Calculated properties

With rigid-ion Morse (force field), we obtain for SrCaTiSnO6 (P4mm) a G_VRH of 96.17 GPa, a VRH-averaged elastic modulus E of 241.1 GPa, a single-crystal elastic constant C11 of 283.4 GPa, a single-crystal elastic constant C12 of 101.2 GPa, a single-crystal elastic constant C13 of 101.8 GPa and a single-crystal elastic constant C33 of 290.3 GPa.

With PET-OMAD-S (machine-learned potential), we obtain for Hf2AgCd (P4mm, No. 99) a G_VRH of 43.21 GPa, a VRH-averaged elastic modulus E of 112.9 GPa, a single-crystal elastic constant C11 of 151.2 GPa, a single-crystal elastic constant C12 of 54.05 GPa, a single-crystal elastic constant C13 of 83.44 GPa and a single-crystal elastic constant C33 of 132.6 GPa.

With SevenNet-0 (machine-learned potential), we obtain for Na2PNO6 (Pm, No. 6) a G_VRH of 6.25 GPa and a VRH-averaged elastic modulus E of 16.46 GPa.

Calculations on Mn2Cd2N (Cmmm, No. 65) with PET-OMat-S (machine-learned potential) (remark: doubtful) yield a G_VRH of 29.41 GPa, a VRH-averaged elastic modulus E of 76.26 GPa, a Poisson's ratio νH in the Hill approximation of 0.296, a polycrystalline longitudinal elastic wave velocity vl of 3.670 km s⁻¹, an aggregate shear-wave velocity VS of 1.974 km s⁻¹ and a Debye characteristic temperature from elastic data of 264.1 K.

Calculations on Bi2PbSnO6 (R-3, No. 148) with MACE-MPA-0 (machine-learned potential) yield a G_VRH of 30.33 GPa, a VRH-averaged elastic modulus E of 79.29 GPa, a single-crystal elastic constant C11 of 128.4 GPa, a single-crystal elastic constant C12 of 81.29 GPa, a single-crystal elastic constant C13 of 27.43 GPa and a single-crystal elastic constant C33 of 106.2 GPa.

Calculations on GdYSi4 (I-4m2, No. 119) with MACE-MPA-0 (machine-learned potential) yield a G_VRH of 36.18 GPa, a VRH-averaged elastic modulus E of 95.62 GPa, a single-crystal elastic constant C11 of 109.4 GPa, a single-crystal elastic constant C12 of 72.60 GPa, a single-crystal elastic constant C13 of 74.02 GPa and a single-crystal elastic constant C33 of 152.8 GPa.

With PBE, we obtain for RuNiSi2 (Pmn21) a G_VRH of 111.7 GPa, a VRH-averaged elastic modulus E of 281.2 GPa, a Poisson's ratio νH in the Hill approximation of 0.259, a polycrystalline longitudinal elastic wave velocity vl of 7.057 km s⁻¹, an aggregate shear-wave velocity VS of 4.025 km s⁻¹ and a Debye characteristic temperature from elastic data of 566.4 K.

Calculations on rock-salt KF with PBE+D4 yield a G_VRH of 17.28 GPa, a VRH-averaged elastic modulus E of 43.71 GPa, a single-crystal elastic constant C11 of 65.48 GPa, a single-crystal elastic constant C12 of 13.75 GPa and a single-crystal elastic constant C44 of 13.12 GPa. When KF (Fm-3m) is measured, the shear modulus is 16 GPa, the Young's modulus is 41 GPa, the C11 is 64.9 GPa (single crystal, 300 K), the C12 is 14.6 GPa (single crystal, 300 K) and the C44 is 12.5 GPa (cubic, single crystal, 298 K).

Calculations on BiSb3SeTe5 (Cm, No. 8) with SevenNet-0+D3(BJ) (machine-learned potential) yield a G_VRH of 12.45 GPa, a VRH-averaged elastic modulus E of 34.04 GPa and a Poisson's ratio νH in the Hill approximation of 0.367.

With rigid-ion Morse (force field), we obtain for MgMnO2 (P3m1) (remark: not the ground state) a G_VRH of 21.24 GPa, a VRH-averaged elastic modulus E of 59.36 GPa, a single-crystal elastic constant C11 of 142.2 GPa, a single-crystal elastic constant C12 of 98.54 GPa, a single-crystal elastic constant C13 of 89.92 GPa and a single-crystal elastic constant C33 of 89.50 GPa.

With r2SCAN, we obtain for V2MnCoSb2 (R3m, No. 160) a G_VRH of 67.19 GPa, a VRH-averaged elastic modulus E of 177.8 GPa, a single-crystal elastic constant C11 of 250.9 GPa, a single-crystal elastic constant C12 of 122.8 GPa and a single-crystal elastic constant C13 of 127.5 GPa.

With PET-OMat-S (machine-learned potential), we obtain for Ba2SbTaO6 (P4/mmm, No. 123) a G_VRH of 61.09 GPa, a VRH-averaged elastic modulus E of 156.5 GPa, a single-crystal elastic constant C11 of 253.4 GPa, a single-crystal elastic constant C12 of 71.95 GPa, a single-crystal elastic constant C13 of 65.93 GPa and a single-crystal elastic constant C33 of 173.2 GPa.